Calculated properties

According to G0W0@r²SCAN, orthorhombic ordered Ba<sub>2.5</sub>Sr<sub>0.5</sub>SiO<sub>5</sub> (Fmm2, #42) has a min. E<sub>g</sub>^dir (G0W0, r2SCAN start) of 5.87 eV and a r2SCAN-based G0W0 direct–fundamental gap difference of 0.07 eV. At the HSEsol level, Ba2P2S6 (P21/c) shows a calculated band gap of 4.2 eV. In experiments on it, the band gap is 4.3 eV (powder, 295 K, UV-vis diffuse reflectance). According to r²SCAN+rVV10, orthorhombic CaFeO<sub>2</sub>Br (Cmcm, #63) has a theoretical density of 4.33 g/cc, an E<sub>hull</sub> (compound itself excluded from the hull) of 33 meV per atom and a cohesive energy E<sub>c</sub> of 5.07 eV/atom. At the r²SCAN+D4 level, (C6H2O2Cl2)(Br2) (P-1) shows a calculated direct band gap of 1.01 eV. At the r²SCAN+rVV10 level, triclinic Ba<sub>4</sub>NI<sub>3</sub>Cl<sub>2</sub> (P1, #1) shows a mean atomic volume of 38 Å³ per atom. According to DFT (r2SCAN), spinel MnSc<sub>2</sub>Se<sub>4</sub> has a largest atomic magnetic moment of 4.30 Bohr magnetons, a J<sub>s</sub> of 0.00 T and an energy by which FM order is favored over the best competing order of -5 meV per magnetic atom. As measured, MnSc2Se4 (Fd-3m) has an ordered moment of 3.57 μB (for Mn, 1.25 K, neutron powder diffraction) and a saturation moment per atom of 0.6786 μB (single crystal, in a saturating field, 0.5 K, pulsed-field magnetization to 23 T). At the r²SCAN+U level, GaF3 (R-3c) shows a calculated band gap of 6.2 eV. When it is measured, the band gap is 9.8 eV. At the r²SCAN+D4 level, trigonal IrTeBr (P3m1, #156) shows a theoretical density of 8.55 g/cc and an E<sub>hull</sub> (compound itself excluded from the hull) of 38 meV per atom. According to r²SCAN with spin-orbit coupling, Ta4Co5As5 (I-4) has a r2SCAN+SOC band gap of 1.34 eV. At the r²SCAN+D4 level, SbTeF (Amm2) shows a calculated direct band gap of 1.48 eV. At the DFT (r2SCAN) level, BeAl2SiN4 (Pc) shows a theoretical density of 3.27 g/cc, an E<sub>hull</sub> (compound itself excluded from the hull) of 19 meV per atom and a cohesive energy E<sub>c</sub> of 5.85 eV/atom. According to DFT-PBE, orthorhombic BaP<sub>2</sub>N<sub>4</sub> (Ima2, #46) has a theoretical density of 4.46 g/cc, an E<sub>hull</sub> (compound itself excluded from the hull) of -310 meV per atom and a cohesive energy E<sub>c</sub> of 5.10 eV/atom. At the DFT (r2SCAN) level, cubic YPtAs (F-43m, #216) shows a shear modulus G of 37 GPa and a Young's modulus of elasticity of 100 GPa. According to hybrid DFT (HSE06), 2H-tungsten ditelluride has a calculated direct band gap of 1.43 eV. According to DFT (r2SCAN), orthorhombic MnFeAlO<sub>4</sub> (Imma, #74) has a magnetization M of 0.0 μB/atom. At the DFT-PBE level, Heusler InPd<sub>2</sub>Tm shows a theoretical density of 10.76 g/cc, an E<sub>hull</sub> (compound itself excluded from the hull) of -42 meV per atom and a density of states at the Fermi level of 0.48 per eV per atom.